Simulation summary

r²SCAN gives NaEu2S3 (Immm) a V/N of 24.4 A^3/atom.
r²SCAN gives MgZn4O5 (P3m1) a V/N of 11.8 A^3/atom.
r²SCAN gives Ti3Au (Cmcm) a V/N of 16.9 A^3/atom. When Ti3Au (Pm-3m) is measured, the volume is 17.83 Å³/atom (diffraction).
rev-vdW-DF2 gives tetrafluorodiborane (B2F4) (P21/c, #14) a V/N of 13.6 A^3/atom. As measured, it has a volume of 14.07 Å³/atom (diffraction).
r2SCAN+U gives SrCu(PO4)F (P212121, #19) a V/N of 12.0 A^3/atom.
r²SCAN predicts that Lu3ScO6 (R-3, #148) has a V/N of 13.4 A^3/atom.
r2SCAN+rVV10 predicts that Li2Cu3 (I4/mmm, #139) has a V/N of 12.2 A^3/atom.
r2SCAN+rVV10 predicts that cuprous tetrachloroaluminate (CuAlCl4) (P-42c, #112) has a V/N of 23.4 A^3/atom. Measurements on CuAlCl4 (Pna21) find a volume of 25.06 Å³/atom (293 K, diffraction).
r²SCAN gives Sc2WC2 (C2/m, #12) a V/N of 13.8 A^3/atom.
r2SCAN+rVV10 gives AlGe2Sb (I-42d, #122) a V/N of 26.1 A^3/atom.
r2SCAN+rVV10 predicts that SbS2 (P21, #4) has a V/N of 24.1 A^3/atom.
HSE06+D3 gives GaSbSe3 (Pnma, #62) a V/N of 24.3 A^3/atom.
r²SCAN gives Y4Pd3Al16 (P4/mmm, #123) a V/N of 18.4 A^3/atom.
r²SCAN predicts that CaPrSi3 (P21/m) has a V/N of 22.4 A^3/atom.
r²SCAN predicts that Y4IrTe (Pnma, #62) has a V/N of 26.7 A^3/atom.
r²SCAN gives TiW (Pm-3m, #221) a V/N of 15.8 A^3/atom.